First-principles data

Formula & Symmetry & Case & Method & Remark & Volume [Å³/atom] & experiment \\
\hline
ordered Cs0.5Li0.5Te0.25Se0.75 & P3m1 & external pressure of 0.5 GPa & PBE+D3(BJ) & - & 34 & - \\
SbFeO3 & R3c & - & PBE+U & - & 13 & - \\
MgHf2O5 & Cmcm & - & SevenNet-0 (machine-learned potential) & - & 14 & - \\
TaNi & P4/nmm & external pressure of 7.5 GPa & DFT (PBEsol) & - & 14 & - \\
SrSi2 & P6/mmm & - & PET-OMAD-S (machine-learned potential) & - & 22 & SrSi2 (P4132): volume 23.26 Å³/atom (diffraction) \\
AuCu5Sn4Bi2 & Cm & -1.5% biaxial strain parallel to (001) & PET-OMAD-S (machine-learned potential) & - & 20 & - \\
AsSb3SeTe5 & Cm & - & DFT-LDA & - & 29 & - \\
GaCdInO4 & R3m & external pressure of 7.5 GPa & DFT (PBEsol) & - & 12 & - \\
ordered Zr0.25Ti0.75O2 & P1 & -1% biaxial strain parallel to (001) & GFN1-xTB (tight binding) & doubtful: it relaxed to a cell whose proportions differ from the given one's by over 8% & 11 & - \\
ordered CoNiGe0.5Si1.5 & Pm & uniaxial strain ∥ [001]: +1% & GFN1-xTB (tight binding) & - & 13 & - \\
rock-salt LaN & Fm-3m & - & DFT (PBEsol) & - & 18 & volume 18.30 Å³/atom (diffraction) \\
MgAg2In & Fm-3m & - & r2SCAN meta-GGA & - & 19 & - \\